DFT results

Task: estimate the PBE0@PBE result for trigonal Cd$_{3}$S$_{2}$Se (space group P3m1) (+1.5% (0001) biaxial strain, out-of-plane dimension fixed).
Answer: calculated band gap 2.15 eV

Q: What does DFT (LDA) give for D022-TiGa$_{3}$ (with the lattice vectors of TiAl$_{3}$)?
A: The calculated band gap is 0.00 eV.
Experiment gives unstrained TiGa3 (tetragonal, I4/mmm) a band gap of 0 eV (a metal, no gap).

Task: estimate the HSE06@PBE result for tetragonal CaSrSn$_{2}$O$_{6}$ (space group P4/mmm) (at 6 GPa).
Answer: calculated band gap 3.89 eV

Q: What does DFT-PBE give for cubic Cu$_{4}$SnIn (space group F$\bar{4}$3m) (at 8 GPa)?
A: The calculated band gap is 0.00 eV.

Task: estimate the DFT-HSE06 result for ScGe2SbTe5 (space group P3m1) (at 1 GPa) (remark: doubtful: the step to a band edge, which was taken from another method's bands, may not hold here).
Answer: calculated band gap 0.56 eV

Q: What does DFT-PBEsol give for In2AlSbAs2 (space group P3m1) (+1.6% biaxial strain in the (0001) plane)?
A: The calculated band gap is 0.00 eV.

Q: What does RPBE give for rhombohedral ordered Sn$_{0.5}$Ge$_{0.25}$Si$_{0.25}$ (space group R3m)?
A: The calculated band gap is 0.00 eV.

Q: What does PBE+D3(BJ) give for cubic BaCaMgTeO$_{6}$ (space group F$\bar{4}$3m) (with the lattice vectors of BaSrMgTeO$_{6}$)?
A: The calculated band gap is 1.57 eV.

Task: estimate the DFT-HSE06 result for a 2D sheet of ZnSnBr$_{6}$ (biaxial strain ε$_{∥}$ = +2%).
Answer: calculated band gap 3.19 eV

Q: What does HSE06@PBE give for trigonal Ga$_{5}$AlP$_{6}$ (space group P3m1)?
A: The calculated band gap is 2.15 eV.

Task: estimate the SCAN result for wurtzite GaP.
Answer: calculated band gap 1.68 eV
As measured, GaP (P63mc) has a band gap of 2.19 eV (nanostructure, film, 10 K, photoluminescence excitation).

Q: What does r²SCAN+D3(BJ) give for orthorhombic Na$_{2}$GeO$_{3}$ (space group Cmc2$_{1}$) ((001) plane strained biaxially by +1.5%)?
A: The calculated band gap is 3.63 eV.

Task: estimate the PBE+D3(BJ) result for orthorhombic NbWMo$_{2}$S$_{8}$ (space group Pmm2) ((010) plane strained biaxially by -1%).
Answer: calculated band gap 0.00 eV

Q: What does DFT-PBE give for KInClBr (space group P4mm) (+2% biaxial strain in the (100) plane, other dimensions held)?
A: The calculated band gap is 2.66 eV.

Task: estimate the DFT-PBE result for cubic TiMoCo$_{4}$ (space group F$\bar{4}$3m).
Answer: calculated band gap 0.00 eV

Task: estimate the revPBE result for monoclinic La$_{3}$Al$_{3}$N$_{2}$O$_{6}$ (space group Cm) (uniaxially strained by +2.4% along [001]).
Answer: calculated band gap 2.56 eV

Task: estimate the DFT-HSE06 result for CdHgSe2 (space group P3m1) (on the lattice of CdHgS2).
Answer: calculated band gap 0.82 eV

Task: estimate the rev-vdW-DF2 result for graphite (C) (space group P63/mmc) (-1% biaxial strain in the (0001) plane).
Answer: calculated band gap 0.00 eV
In experiments on unstrained C (graphite, P63/mmc), the band gap is 0.0 eV (0 K).

Q: What does LAK give for monoclinic W$_{3}$Ag (space group P2/m)?
A: The calculated band gap is 0.00 eV.

Task: estimate the DFT-r2SCAN result for ZnGeO$_{3}$ ilmenite.
Answer: calculated band gap 3.20 eV

Task: estimate the HSE06@PBE result for α-Si$_{3}$N$_{4}$ (uniaxially strained by -0.5% along [0001]).
Answer: calculated band gap 6.07 eV
Measurements on unstrained Si3N4 (P31c) find an optical gap of 5.6 eV (powder, diffuse reflectance edge).

Q: What does PBE+D3(BJ) give for trigonal TaMoS$_{2}$Se$_{2}$ (space group P3m1) (-2.25% (0001) biaxial strain, out-of-plane dimension fixed)?
A: The calculated band gap is 0.00 eV.

Task: estimate the DFT-PBE result for SnCdSe2 (space group P4/mmm) (-1.2% uniaxial strain along [001]).
Answer: calculated band gap 0.00 eV

Task: estimate the DFT-PBEsol result for a 2D sheet of W$_{2}$MoS$_{5}$Se (uniaxial strain ε$_{xx}$ = +1%, x ∥ shortest lattice vector).
Answer: calculated band gap 1.71 eV

Task: estimate the optB88-vdW result for trigonal HfZrMoN$_{3}$ (space group P3m1) ((0001) plane strained biaxially by -2.4%).
Answer: calculated band gap 0.00 eV

Q: What does PBE0@PBE give for BaSrHf2O6 (space group #123)?
A: The calculated band gap is 6.16 eV.

Task: estimate the DFT (LDA) result for orthorhombic LaScO$_{3}$.
Answer: calculated band gap 3.89 eV
As measured, it has a band gap of 6.0 eV (onset of optical conductivity).

Task: estimate the PBE+D3(BJ) result for hexagonal ordered MoS$_{0.5}$Se$_{1.5}$ (space group P$\bar{6}$m2).
Answer: calculated band gap 0.38 eV

Q: What does HSE06@PBE give for In5AlP6 (space group Cm)?
A: The calculated band gap is 1.72 eV.

Q: What does DFT-PBEsol give for orthorhombic ThGa (space group Pnma) (uniaxially strained by +1.5% along [001])?
A: The calculated band gap is 0.00 eV.

Task: estimate the DFT-HSE06 result for cubic ordered Al$_{0.75}$Ga$_{0.25}$As (space group P$\bar{4}$3m) ((111) plane strained biaxially by +1.5%).
Answer: calculated band gap 1.63 eV
In experiments on unstrained Al0.75Ga0.25As (alloy, F-43m), the band gap is 2.0 eV (300 K, indirect, Schottky barrier photoresponse).

Q: What does SCAN give for a 2D sheet of ordered Sn$_{0.5}$Ge$_{0.5}$Se$_{2}$ (biaxial strain ε$_{∥}$ = -1.2%)?
A: The calculated band gap is 0.37 eV.